First-principles data

* gas-phase reaction TeEt2 → TeHEt + C2H4: transition-state theory on ωB97M(2)//PBE0-D3(BJ) (remark: not checked against measurements) log10 of the high-pressure rate constant in s⁻¹ (200 °C) -14.6, log10 of the high-pressure rate constant in s⁻¹ (300 °C) -9.6, log10 of the high-pressure rate constant in s⁻¹ (400 °C) -6.1
* FSG (SiOF) with 7 at.% F (modeled as Si₃₆F₈O₆₈), one Kr atom: r2SCAN on r2SCAN+rVV10 geometries (remark: not checked against measurements; the glass is a bond-switching model) barrier to permeation (highest point of the easiest path through the glass, relative to the free gas, median over 5 cells) 1.22 eV, barrier to diffusion (highest point of the easiest path through the glass, relative to the lowest site, median over 5 cells) 1.23 eV
* gas-phase dissociation AlMe2(O2CH) → AlMe2 + O2CH: ωB97M-V//ωB97X-D3(BJ) (remark: not checked against measurements) bond dissociation energy at 0 K 6.15 eV
* free pair of neutral beryllium and zinc atoms, lowest electronic state found, the interaction energy over the bare nuclei's repulsion: scalar-relativistic r2SCAN (remark: not checked against measurements) screening function (0.1 Å apart) 0.493, screening function (0.125 Å apart) 0.429, screening function (0.15 Å apart) 0.374, screening function (0.2 Å apart) 0.285, screening function (0.25 Å apart) 0.218, screening function (0.3 Å apart) 0.171
* (100) surface of Si₀.₅Ge₀.₅ in the 2×1 reconstruction with one H at each end of every dimer, etch step (*GeH)(*Si)2SiF + HF(g) + H2O(g) → (*Si)2SiF2 + *GeH2 + H2O(g) (HF breaking the Si-Ge dimer bond, with H2O as the proton's relay), at the Si that starts bonded to F at 1.62, Si at 2.35, Si at 2.36 and Ge at 2.46 Å, whose 2.46 Å bond breaks, 1.22 nm² cell: HSE06-D3(BJ)//r2SCAN+rVV10 (remark: r2SCAN+rVV10 missed its lab check on barriers; one random arrangement of the alloy) activation barrier (from the adsorbed state) 0.91 eV, transition-state energy (relative to the separated reactants) 0.14 eV, reverse barrier (from the adsorbed products) 1.66 eV, overall barrier (largest rise from any state to a later one, desorption included) 0.91 eV
* hafnon (hafnium orthosilicate), B on the Si site, charge 0, spin 1/2, about Cs symmetry, nucleus: Hf with 8 O at 2.12 to 2.31 Å, 4.42 Å from the atom with the most spin: DFT-HSE06 (remark: the isotropic part lacks core polarization) principal ¹⁷⁷Hf hyperfine value (smallest in size) -1.85 MHz, principal ¹⁷⁷Hf hyperfine value (middle in size) -1.90 MHz, principal ¹⁷⁷Hf hyperfine value (largest in size) -2.06 MHz
* a-InGaZnO₄ model prepared by cooling at 270 K/ps, O atom (neighbours Zn at 1.96 Å (which has 4 O), Zn at 1.97 Å (3 O), Ga at 2.11 Å (5 O), In at 2.19 Å (6 O); 3.38 Å from the defect) at an O vacancy holding one H (charge -1; as H on metal; the missing O was bonded to 1 In, 1 Ga and 2 Zn; nearest metals Ga at 1.9 Å, Zn at 2.1 Å, In at 2.3 Å, Ga at 2.4 Å and Zn at 2.5 Å): DFT-r2SCAN (remark: such values missed their lab check; a learned potential made the glass; metals trap two of the electrons, and in HSE06 such forms are almost never as stable as charge +1) quadrupole coupling C_Q of ¹⁷O 2.15 MHz, field-gradient asymmetry η 0.50
* amorphous Ta2O5 with 4.7 OH per nm², reaction O-H* + Ru(tmm)(CO)3 → O-Ru(CO)3(tmm·H)* (Ru(tmm)(CO)3 = tricarbonyl(trimethylenemethane)ruthenium) at a full inhibitor layer of butanethiol (bound by BuSH + OH* → C4H9S* + H2O; 3.1 per nm²), 1.27 nm² cell, gas at 10 Pa: transition-state theory on rev-vdW-DF2//r2SCAN+rVV10 (remark: not checked against measurements; one patch of a glass that a learned potential made; the slab has a lower form; with estimated vibrations) Arrhenius activation energy of the reaction from the adsorbed state (250 °C) 1.55 eV, log10 of the rate constant of the reaction from the adsorbed state in s⁻¹ (250 °C) -2.3, log10 of the reverse rate constant in s⁻¹ (250 °C) 0.6, log10 of the forward rate per site in s⁻¹, ignoring the reverse reaction (250 °C) -11.5
* γ-TiAl(110) (Al-terminated) with an atomic F adlayer, 1.37 nm² cell: rev-vdW-DF2 work function (0.7 per nm²) 4.32 eV, mean Bader charge per adsorbate (0.7 per nm²) -1.00 e, work function (11.0 per nm²) 4.60 eV, mean Bader charge per adsorbate (11.0 per nm²) -0.92 e
* 2H-WSe2 (P63/mmc) with Ta on 3.12% of the W sites (5.0×10²⁰ cm⁻³), bulk layered crystal, periodic array of neutral dopants, at the undoped r2SCAN+rVV10 lattice, no spin-orbit coupling: TASK on r2SCAN+rVV10 geometries (remark: not checked against measurements) computed band gap of the undoped host 1.395 eV
* amorphous SiO₂ with 4.1 OH/nm², HfCl4 adsorbed on a full inhibitor layer of (3-aminopropyl)triethoxysilane (bound by APTES + H* → SiC7H18NO2* + C2H6O; 1.4 per nm²), less one molecule per cell,, 1.45 nm² cell: transition-state theory on rev-vdW-DF2//r2SCAN+rVV10 (remark: not checked against measurements; one patch of a glass that a learned potential made; the slab has a lower form; with estimated vibrations) Arrhenius activation energy of molecular desorption (250 °C) 1.41 eV, log10 of the rate constant of molecular desorption in s⁻¹ (150 °C) 0.1, log10 of the rate constant of molecular desorption in s⁻¹ (250 °C) 3.3, log10 of the rate constant of molecular desorption in s⁻¹ (350 °C) 5.5
* aqueous complexation reaction [Ga(H₂O)₆]³⁺ + C₂H₃O₃⁻ = [Ga(C₂H₃O₃)(H₂O)₄]²⁺ + 2 H₂O, ligand, in any protonation state: glycolate: DLPNO-CCSD(T)/CBS//B3LYP-D4 plus ωB97M-V/SMD solvation with no outer waters (remark: the same calculation in ωB97M-V/SMD missed its lab check; the method's mean absolute error on like measurements is 9.5 log units) log10 of the binding constant at 25 °C 14.3
* the gas-phase dissociative electron attachment e⁻ + SiCl2Br → SiClBr⁻ + Cl: ωB97M-V//ωB97X-D3(BJ) (remark: not checked against measurements) thermochemical threshold energy at 0 K 1.51 eV
* W native oxide, modeled as a-WO₃ with 4.1 OH/nm², reaction butanal → butanal* (bound by its C and its O), 1.46 nm² cell, gas at 10 Pa: transition-state theory on r2SCAN+rVV10 (remark: this method missed its lab check on sticking probabilities; a higher saddle may lie on the way; an unconfirmed saddle; from a constrained structure, not a true saddle; one patch of a glass that a learned potential made; the product can fall back, so it assumes a further step that takes 1 s; with estimated vibrations) log10 of the net rate per site in s⁻¹, ignoring competing reactions (150 °C) -8.6, log10 of the net rate per site in s⁻¹, ignoring competing reactions (250 °C) -9.8, log10 of the net rate per site in s⁻¹, ignoring competing reactions (350 °C) -10.6, log10 of the net rate per site in s⁻¹, ignoring competing reactions (450 °C) -11.1
* Ru solute at the Σ13 (431)/[-111] symmetrical tilt grain boundary of fcc Cu, one solute atom per 0.98 nm²: DFT-r2SCAN (remark: not checked against measurements) free-surface segregation energy from a substitutional site in bulk Cu (negative if bound) (solute at its most stable site on either fracture surface) 0.01 eV
* m-hafnium dioxide, P on the O site, threefold O site, charge +5, P relaxed off the site, like an interstitial beside a vacancy, no free-carrier scattering, 1e20 defects/cm³, averaged over directions: r2SCAN + T-matrix and Boltzmann transport (remark: this method missed its lab check on dopants that give free carriers; the defect's scattering is probably a little low; the host's anharmonic force constants fit less well than usual) lattice thermal conductivity at 300 K (with only the defect's force-constant change) 8.80 W/(m K)
* 0.50 ML O/Mo(110) in the (2×1) phase (3-fold hollow sites), reaction H2 → H* + H* (with one H going to the surface's O), 1.12 nm² cell: RPBE//r2SCAN+rVV10 (remark: not checked against measurements) reaction energy (from the separated reactants to the adsorbed products) 0.10 eV
* adsorbed layer of I atoms on Al-terminated theta-CuAl₂(001), 1.46 nm² cell: optB88-vdW//rev-vdW-DF2 (remark: not checked against measurements; the surface itself rearranges) mean formation energy per adsorbate (7.5 per nm², against I2(g)) -1.46 eV, mean formation energy per adsorbate (8.2 per nm², against I2(g)) -1.39 eV
* Mn on Zr's site in free-standing monolayer 1T-ZrSe2: DFT-HSE06 (remark: a hybrid suits the metal reservoir poorly; a lower bound, as the guest's own compounds aren't counted; not checked against measurements) formation energy when neutral (Zr-rich, with Mn from α-Mn) 3.33 eV, formation energy when neutral (Se-rich, with Mn from α-Mn) -1.38 eV
* 4H-SiC:B (P63mc, 1.56% of C sites, [B] = 7.6×10²⁰ cm⁻³), periodic array of neutral dopants, site beside 4 Si (quasi-cubic), at the undoped r2SCAN lattice, site symmetry 3m, no spin-orbit coupling: DFT-r2SCAN (remark: not checked against measurements; another form is close in energy, and other methods may prefer it; its carriers are neither clearly free nor bound; the valence band edge is ill-defined) computed mean energy of the minority-spin impurity band in the gap (above the valence band edge) 0.13 eV, computed bottom of the minority-spin impurity band in the gap (above the valence band edge) 0.03 eV, computed top of the minority-spin impurity band in the gap (above the valence band edge) 0.25 eV, filling of the minority-spin impurity band in the gap 51 %, share on B of the minority-spin impurity band in the gap 15 %, share on B's neighbors of the minority-spin impurity band in the gap 15 %
* diamond cubic elemental silicon, interstitial Co atom neighboring substitutional Al, charge 0, spin 1, about C3v symmetry, nucleus: Si with 4 Si at 2.36 to 2.39 Å and 1 Co at 2.77 Å, 2.77 Å from the atom with the most spin, mean of 3 alike: DD-PBE0 on HSE06 geometries net spin on the atom (in its Voronoi cell) 0.000 electrons
* BPSG with an atomic ratio B:P:Si = 3:2:14 (modeled as Si₂₈B₆P₄O₇₅), reaction P=O + H2O → P(OH)-OH of one molecule with one P=O bond, at one 1.45 Å bond picked for a low transition state, with the attacked P bonded to 4 O, and the double bond's O to 1 P: r2SCAN+rVV10 (remark: this method missed its lab check on reaction energies; the glass is a bond-switching model) reaction energy (from the free gas and the empty glass, negative if favourable) 0.26 eV
* CrB-type nickel monoboride: r2SCAN+rVV10//rev-vdW-DF2 (remark: not checked against measurements) energy of formation -0.25 eV per atom [expt.: formation enthalpy = -46 kJ/mol (quoted from thermochemical reference data)]
* capacitor at V = 0 (film: wurtzite AlN (0001), both electrodes: TaC (111) with C termination), 8 cation planes thick, rock-salt TaC strained to fit the film, abrupt single-domain model, planes counted from the interface that the polarization points away from: r2SCAN+rVV10 (remark: not checked against measurements) mean cation Bader charge in cation plane 7 2.40 e, mean cation Bader charge in cation plane 8 2.38 e
* TiN(111) with a complete NH monolayer at the would-be N positions, Si atom (in C3H9Si; bonded to 3 C, and to N of the surface) of the adsorbed product of the step N-H* + SiMe3(NMe2) → N-SiMe3* + HNMe2, coverage 1.08 per nm²: RPBE ΔSCF on r2SCAN+rVV10 geometries (remark: its lab check passed, but had no case like this; an idealized termination; the product may have lower forms; the hole is probably overscreened in this small cell) core-level Si 2p3/2 binding energy (from the Fermi level, calibrated to one measured line) 100.88 eV
* IrAl (Pm-3m), free-standing 0.96 nm diameter [111] nanowire, 28 atoms per repeat, as Al14Ir14: PBEsol on rescaled r2SCAN geometries (remark: functionals differ widely on its moments) largest atomic magnetic moment 0.00 μB
* gaseous SeI3, name: selenium triiodide: PBE0-D3(BJ)//ωB97X-D3(BJ) (remark: not checked against measurements; probably a little low, as the bonds to iodine come out too short) vertical electron affinity 2.97 eV, anion vertical detachment energy 3.90 eV
* Ga₂O₃ in the amorphous state, O atom (bonded to 3 Ga; 3.04 Å from the defect) at an O vacancy holding one H (charge +1; as H on metal; the missing O was bonded to 3 Ga; nearest metals Ga at 1.8 Å, Ga at 1.8 Å, Ga at 2.6 Å, Ga at 3.1 Å and Ga at 3.4 Å): HSE06 on r2SCAN geometries (remark: such values missed their lab check; a learned potential made the glass) quadrupole coupling C_Q of ¹⁷O 6.38 MHz
* a-InGaZnO (In:Ga:Zn = 3:1:2), In atom (neighbours O at 2.04, 2.15, 2.16 and 2.29 Å; H at 1.85 Å; nearest metal In at 3.22 Å; 1.85 Å from the defect) at an O vacancy holding one H (charge +1; as H on metal; the missing O was bonded to 2 In, 1 Ga and 1 Zn; nearest metals In at 2.0 Å, In at 2.2 Å, Ga at 2.3 Å, Zn at 2.9 Å and Ga at 3.3 Å): r2SCAN ΔSCF (remark: not checked against measurements; a learned potential made the glass; without the cell's charged background, about 0.2 eV higher per unit of positive charge) core-level In 3d binding-energy shift (relative to its element's mean in the defect-free film) 0.03 eV
* O vacancy filled by one H in amorphous In-Ga-Zn oxide, In:Ga:Zn atomic ratio 5:1:6, charge -1, with H bonded to Zn at 1.59 Å, Zn at 1.68 Å, and 2.30 Å from the nearest O: DFT-r2SCAN (remark: a learned potential made the glass; this method's wavenumbers just missed their lab check) highest harmonic wavenumber of H 1790 cm-1, Bader charge of H -0.45 e
* vapor-phase ligand metathesis of WOF₄ with BH₃ giving WH(O)F₃ and BH₂F: r2SCAN-D4//ωB97X-D3(BJ) (remark: not checked against measurements) reaction enthalpy at 298 K -5.2 kJ/mol
* CH₃C(CH₃)N* + O* → CH₃C(CH₂)N* + OH* on Co(0001): harmonic transition-state theory on rev-vdW-DF2 (remark: this method missed its lab check on barriers) log10 of the forward rate constant in s⁻¹ (200 °C, per site at unit coverages) 3.3, log10 of the forward rate constant in s⁻¹ (300 °C, per site at unit coverages) 4.9, log10 of the forward rate constant in s⁻¹ (400 °C, per site at unit coverages) 6.1, log10 of the backward rate constant in s⁻¹ (300 °C, per site at unit coverages) 7.3